First-principles data

RS-DDH run on Ag2B2SSe3 in C2, #5 finished: calculated widest gap in the density of states around E_F = 2.463 eV, calculated energy gap between occupied and unoccupied states = 2.463 eV
PET-MAD-S 1.6 (machine-learned potential) run on Ta4Nb5Rh in P4/mmm, #123 finished: formation enthalpy = -0.10 eV/atom
GAM run on Sr2FeNbO6 in P2_1/c, #14 (remark: not the ground state) finished: largest atomic spin magnetic moment = 4.037 μ_B
LDA run on Cs2PbF6 in P-3m1, #164, (11-20) facet, 12.8 Å thick film finished: IP = 8.20 eV
HSE06+D3 run on Cu2ZrS3 in P2_1/m, #11, sheet, 3-layer stack finished: IP = 6.04 eV
r2SCAN run on Hf4NiSn in P4/mcc, #124, (101) facet, 8.4 Å thick film finished: electronic DOS in a window of about ±0.2 eV centered on the Fermi energy = 1.045 states/eV per atom
DSH run on cubic BaZrO3 in Pm-3m finished: calculated widest gap in the density of states around E_F = 5.716 eV, calculated energy gap between occupied and unoccupied states = 5.716 eV; vs lab value: band gap = 4.97 eV (powder, 295 K, diffuse reflectance)
HSE06 run on KCuSe in P63/mmc, (11-20) surface, 6.2 Å film finished: E_vac − E_CBM = 2.27 eV
PBEsol run on mitrofanovite Pt3Te4 in R-3m, #166 finished: electronic DOS in a window of about ±0.4 eV centered on the Fermi energy = 0.339 states/eV per atom
WC run on ScSi in Pnma, (001) surface, 5.3 Å film (remark: doubtful: it includes the strain energy of another functional's geometry) finished: surface energy γ = 1.89 J/m²
HSE06 run on Hf5VRu4 in P4/mmm, #123, (110) facet, 9.1 Å thick film finished: electronic DOS in a window of about ±0.2 eV centered on the Fermi energy = 0.408 states/eV per atom, spin polarization near E_F = 5.02 %, largest atomic spin magnetic moment = 2.695 μ_B
r2SCAN run on LaYAu8Ag4 in P4/mmm, #123 finished: mean atomic volume = 19.8 Å^3/atom
r²SCAN+SOC run on Ag2In2Sn in P4/mbm, #127 (remark: doubtful) finished: electronic DOS in a window of about ±0.2 eV centered on the Fermi energy = 0.437 states/eV per atom
PBEsol run on MgTaRuIr in F-43m, #216, (110) facet, 19.8 Å thick film finished: work function = 4.48 eV
r²SCAN+rVV10 run on Nb4WMo3 in P4/mmm, #123, Ta replacing Mo (Ta_Mo) (site 1 of 2), 1 in every 12 substituted finished: ΔE_sub = 0.29 eV
mTASK run on γ-Ti3O5 in C2/c, #15 (remark: doubtful: the average over energy may be far from the value at the Fermi level itself, and can even change the other way) finished: electronic DOS in a window of about ±0.4 eV centered on the Fermi energy = 0.558 states/eV per atom